DFT results

* titanite (CaTiSiO$_{5}$) (space group C2/c), silicon antisite on the titanium site, in the growth limit that most favours this defect: r²SCAN with HSE06 band edges defect formation energy with E$_{F}$ halfway between the VBM and CBM 0.63 eV
* Mn$_{3}$Zn$_{2}$Ga$_{2}$ (space group C2/m): r²SCAN with spin–orbit coupling μ$_{orb}$ of Ga (spins ∥ [−0.45 0 1]) -0.003 μB, Ga orbital magnetic moment (spin quantization axis along [203]) -0.002 μB
* Fe$_{3}$Ni$_{4}$Al (space group I4/mmm): r²SCAN with spin–orbit coupling orbital magnetic moment of aluminum with spins along c -0.002 μB, Al orbital moment for magnetization along the a axis -0.001 μB
* Nb2O2(Se2O5)(SeO3)2 (space group Pc), Hf on Nb's site, site 2a at 0.35 0.49 0.89, in the growth that favours it most: r²SCAN with HSE06 band edges defect formation energy with E$_{F}$ halfway between the VBM and CBM 0.70 eV
* TiIr3B4 (space group P63/m): r2SCAN V$_{zz}$(Ir) 11.1 ×10²¹ V/m², EFG asymmetry parameter η at the Ir site 0.97
* Ca3La3(BO3)5 (space group P63mc), neutral La vacancy, La-rich: r2SCAN (remark: ends as Ca on La's site beside a vacancy of Ca) E$_{form}$ 13.79 eV
* AuCa₂N (space group Cmcm), electrons in the conduction band: r²SCAN with spin–orbit coupling (remark: The undoped crystal's own electrons and holes change the coefficient by 10 μV/K or more up to 10²⁰ per cm³ at 300 K, up to 10²⁰ at 600 K and up to 10²¹ at 900 K, and the second set's often at heavier doping and lower temperature too. Those values, of which some even have their sign reversed, hang on the overlap, and on giving electrons and holes the same relaxation time. r2SCAN can close a real gap. HSE06 gives these bands no gap) Seebeck coefficient (1e+19 cm⁻³ doping, 600 K) -1 uV/K
* C12H6KN4O2S (space group P21/m): HSE06 theoretical energy gap 1.13 eV
* polydymite (Ni$_{3}$S$_{4}$): r2SCAN Curie temperature 220 K, magnetic transition temperature (MFA) 283 K, Curie-Weiss temperature θ$_{CW}$ -299 K, spin-wave stiffness 6010 meV Å², exchange constant A 5.0 pJ/m [experimental value: Curie temperature 20 K (roughly)]
* KCuThS$_{3}$ (space group Cmcm), p-type carriers: HSE06 with spin–orbit coupling Seebeck coefficient (1e+18 cm⁻³ doping, 600 K) 777 uV/K, Seebeck coefficient (1e+19 cm⁻³ doping, 600 K) 578 uV/K, Seebeck coefficient (1e+20 cm⁻³ doping, 600 K) 382 uV/K, Seebeck coefficient (1e+21 cm⁻³ doping, 600 K) 196 uV/K
* Cu3B7O13Cl (space group F-43c), Cu 2p core level, reference: copper, in space group 225: r2SCAN (remark: Divalent Cu's line probably comes out about 2 eV too low, so even the shift's sign may be wrong) VBM-referenced binding energy (BE) 930.46 eV, binding energy shift ΔE$_{B}$ -2.24 eV, relaxation contribution to the binding energy shift -1.84 eV
* Y$_{4}$GaSn (space group C2/c), 119Sn Mössbauer spectrum: r2SCAN EFG asymmetry parameter η at the Sn site 0.17
* Y$_{4}$OsBr$_{4}$ (space group C2/c), 189Os Mössbauer spectrum: r²SCAN+rVV10 nuclear quadrupole coupling constant of osmium 12.53 mm/s, V$_{zz}$(Os) 17.6 ×10²¹ V/m², EFG asymmetry parameter η at the Os site 0.01
* BaAuIn$_{2}$Sn (space group I4mm), 197Au Mössbauer spectrum: r2SCAN Mössbauer quadrupole splitting of gold -0.67 mm/s, V$_{zz}$(Au) -6.33 ×10²¹ V/m², EFG asymmetry parameter η at the Au site 0.00
* AgCd$_{2}$GaSe$_{2}$S$_{2}$ (space group Cm): r²SCAN+rVV10 Ag root mean square displacement (1D RMSD) at 298 K 0.195 Å, Cd root mean square displacement (1D RMSD) at 298 K 0.161 Å, Ga root mean square displacement (1D RMSD) at 298 K 0.120 Å, Se root mean square displacement (1D RMSD) at 298 K 0.140 Å, S root mean square displacement (1D RMSD) at 298 K 0.132 Å
* La6CuAu (space group I4/mmm): r2SCAN V$_{zz}$(Cu) -1.92 ×10²¹ V/m², abs(C$_{Q}$) for Cu 10.2 MHz, Cu NQR frequency ν$_{NQR}$ (highest line) 5.11 MHz, V$_{zz}$(Au) -5.82 ×10²¹ V/m², EFG asymmetry parameter η at the Au site 0.00
* Pd$_{2}$Si(11$\bar{2}$1) [P$\bar{6}$2m] on a GeTe(11$\bar{2}$0) [R3m] substrate: r²SCAN+rVV10 with HSE06 band edges (remark: this method failed a lab check: a barrier's change between two metals on one substrate) E$_{F}$ − E$_{v}$ at the interface -0.13 eV
* CaFeSn$_{3}$ (space group I4mm): r²SCAN with spin–orbit coupling magnetocrystalline anisotropy energy per unit volume -0.20 MJ/m³, magnetic anisotropy energy (MAE) -0.16 meV per magnetic atom
* Sr$_{3}$ScP$_{3}$ (space group P2$_{1}$/c), scandium antisite on the strontium site, 4e site at (0.31, 0.74, 0.79), most favorable growth conditions for the defect: r²SCAN+rVV10 with HSE06 band edges (remark: further charges may be stable) charge-state -1 formation energy (E$_{F}$ at the VB maximum) 3.40 eV
* Mg$_{2}$MnTi$_{3}$S$_{8}$ (space group R$\bar{3}$m): r²SCAN with spin–orbit coupling orbital magnetic moment of manganese with spins along c 0.003 μB, Mn orbital moment for magnetization along the a axis 0.004 μB
* Ba$_{3}$LuRuIrO$_{9}$ (space group P6$_{3}$mc): r2SCAN EFG asymmetry parameter η at the Ru site 0.15
* MnPd$_{12}$Sn$_{3}$ (space group P4/mmm): r²SCAN with spin–orbit coupling magnetocrystalline anisotropy energy per unit volume 0.011 MJ/m³, magnetic anisotropy energy (MAE) 0.017 meV per magnetic atom
* Rb2OsF8 (space group Imm2): r2SCAN abs(C$_{Q}$) for Os 1533 MHz, Os NQR frequency ν$_{NQR}$ (highest line) 766 MHz
* K$_{2}$BaNpTe$_{4}$ (space group P2/m): r²SCAN+rVV10 energy above the hull (EAH) 65 meV per atom
* LaAuZn2In (space group I-4m2): r2SCAN V$_{zz}$(Au) -9.49 ×10²¹ V/m², EFG asymmetry parameter η at the Au site 0.00
* FeCo$_{3}$Ga$_{2}$ (space group P$\bar{3}$m1): r²SCAN with spin–orbit coupling magnetocrystalline anisotropy energy per unit volume -0.17 MJ/m³, magnetic anisotropy energy (MAE) -0.018 meV per magnetic atom
* Ac$_{4}$AuS$_{7}$ (space group C2/m), 197Au Mössbauer spectrum: r²SCAN+rVV10 Mössbauer quadrupole splitting of gold 3.77 mm/s, V$_{zz}$(Au) 31.7 ×10²¹ V/m², EFG asymmetry parameter η at the Au site 0.88
* ε′-FeH: r²SCAN with spin–orbit coupling magnetocrystalline anisotropy energy per unit volume 0.78 MJ/m³, magnetic anisotropy energy (MAE) 0.067 meV per magnetic atom, magnetocrystalline anisotropy field μ₀H_A 0.89 T, κ (magnetic hardness) 0.45, theoretical (BH)_max 934 kJ/m³
* Ag$_{2}$CdF$_{6}$ (space group P$\bar{1}$): r2SCAN electron effective mass along a direction 6° from [10$\bar{1}$] 10 m₀, conduction-band effective mass 29° off the bc-plane normal 29 m₀
* ZnPtF6 (space group R-3), Co on Zn's site, in the growth that favours it most: r²SCAN with HSE06 band edges (remark: further charges may be stable) charge-state 0 formation energy (E$_{F}$ at the VB maximum) 0.00 eV
* FeAl3 (space group Cmcm): r²SCAN with spin–orbit coupling orbital magnetic moment of iron with spins along c 0.039 μB, Fe orbital moment for magnetization along the a axis 0.023 μB
* Ti2PdAu (space group P4/mmm), 197Au Mössbauer spectrum: r2SCAN Mössbauer quadrupole splitting of gold -1.67 mm/s, V$_{zz}$(Au) -15.8 ×10²¹ V/m², EFG asymmetry parameter η at the Au site 0.00